Simulation summary

crystal & system & method & volume [Å³ per atom] & observed \\
\hline
rock-salt LaTe & +1.5% biaxial strain in the (110) plane & WC & 33.6 & unstrained LaTe (Fm-3m): volume = 33.32 Å³/atom (diffraction) \\